Calculated properties

| Crystal | Symmetry | Case | Method | Remark | Result | measured |
|---|---|---|---|---|---|---|
| (11-20)-oriented GaInO4Zn surface | R3m | slab thickness = 8.3 Å | DFT-PBEsol | - | theoretical band gap 1.42 eV | bulk GaInO4Zn (phase not stated): band gap 3.4 eV |
| antiperovskite Ca3SnO | Pm-3m | - | DFT-HSE06 | - | theoretical band gap 0.33 eV | - |
| CdZnSSe | P3m1 | (11-20) surface, 6.2 Å film | PBEsol+D3(BJ) | - | electron affinity 4.04 eV | - |
| AlGaN2 | P3m1 | - | HSEsol | - | theoretical widest gap near the Fermi level 4.089 eV; theoretical gap between filled and empty levels 4.089 eV | - |
| (11-20)-oriented As2GeZn surface | R3m | slab thickness = 4.0 Å | PET-MAD-S 1.6 (machine-learned potential) | - | surface energy 0.52 J/m² | - |
| MoSeTe | R3m | sheet, 2 layers | DFT (LDA) | doubtful | electron affinity 4.70 eV | - |
| (110)-oriented Sn surface | Ia-3 | film thickness: 8.4 Å, termination: H | DFT-PBEsol | - | electron affinity 4.33 eV | - |
| (010)-oriented GeSc surface | Cmcm | slab thickness = 10.0 Å | PET-OMat-S (machine-learned potential) | - | surface energy 0.91 J/m² | - |
| Bi4Sb2Te9 | - | two-dimensional structure | DFT (LDA) | - | theoretical widest gap near the Fermi level 0.701 eV; theoretical gap between filled and empty levels 0.701 eV | - |
| OSeTh | P4/nmm | Te(Se) center, 1 out of 8 | PBE0 | - | theoretical widest gap near the Fermi level 2.235 eV; theoretical gap between filled and empty levels 2.235 eV | undoped OSeTh (P4/nmm): band gap 1.65 eV (single crystal, single-crystal optical absorption) |
| (100)-oriented GeMgMn surface | P4/nmm | slab thickness = 3.9 Å | vdW-DF-C09 | doubtful: it includes the strain energy of another functional's geometry | surface energy 1.65 J/m² | - |
| zinc-blende CTi | F-43m | - | DFT-PBEsol | - | lattice constant a 4.687 Å; density 3.863 g/cm³; mean distance to the nearest neighbour 2.029 Å; mean distance from Ti to its 4 nearest neighbours 2.029 Å | CTi (Fm-3m): density 4.91 g/cm³ (293 K) |
| As2Ta | C2/m | Va(As)^{×} center (5-fold site), 36-atom supercell at -0.8% equibiaxial strain parallel to (010), As-rich growth conditions | DFT-PBEsol | - | formation energy 3.18 eV | - |
| (001)-oriented AuCuSn surface | I4/mmm | slab thickness = 19.4 Å | WC | doubtful: it includes the strain energy of another functional's geometry | surface energy 0.88 J/m² | - |
| NbW2MoS8 | Pmm2 | neutral O interstitial, 24-atom cell, from the pure elements | r2SCAN+rVV10 | doubtful: it includes the strain energy of another functional's geometry | formation energy 0.83 eV | - |
| (110)-oriented BiHfPd surface | I4mm | slab thickness = 7.2 Å | DFT-PBE | - | mean distance to the nearest neighbour 2.809 Å; distance between the film's outermost nuclei 5.015 Å; shortest distance between two atoms 2.634 Å | - |
| (11-20)-oriented Al6CuNi2Pt surface | P3m1 | slab thickness = 6.1 Å | DFT-r2SCAN | - | surface energy 1.61 J/m² | - |
| (11-20)-oriented C2SiTi surface | R3m | slab thickness = 7.9 Å | SevenNet-l3i5 (machine-learned potential) | - | surface energy 1.66 J/m² | - |
| (110)-oriented NbTa surface | Pm-3m | slab thickness = 13.9 Å | DFT (LDA) | - | density of states within about 0.2 eV of the Fermi level 1.306 states/eV per atom | - |
| AlO3Sc | R32 | Sc(Al)^{×} center, 40 atoms per supercell | B3LYP | - | theoretical widest gap near the Fermi level 6.479 eV; theoretical gap between filled and empty levels 6.479 eV | - |
| CdCl4Li2 | Fd-3m | - | DFT-PBEsol | - | highest zone-centre vibration of the computed cell 359.0 cm⁻¹; Poisson's ratio (Hill average) 0.360; longitudinal speed of sound in a polycrystal 4.018 km/s; transverse speed of sound in a polycrystal 1.881 km/s; elastic Debye temperature 228.3 K | - |
| Mo3O12W | Im-3m | - | DFT-PBE | doubtful: the cell and its end members may not have kept one structure | energy of mixing from WO3 and MoO3 in the Pm-3m structure 1.237 meV/atom | - |
| (001)-oriented rock-salt CNb surface | Fm-3m | slab thickness = 9.0 Å | DFT-PBE | - | mean distance to the nearest neighbour 2.145 Å; distance between the film's outermost nuclei 6.801 Å; shortest distance between two atoms 2.049 Å | - |
| Fe | Fm-3m | - | MEAM (force field) | - | longitudinal speed of sound in a polycrystal 5.399 km/s; transverse speed of sound in a polycrystal 2.334 km/s; elastic Debye temperature 345.0 K | Fe (Im-3m): longitudinal speed of sound 5.9 km/s (isotropic material), transverse speed of sound 3224 m/s (293 K); Fe (α, Im-3m): Debye temperature 460 K (calorimetric, specific heat) |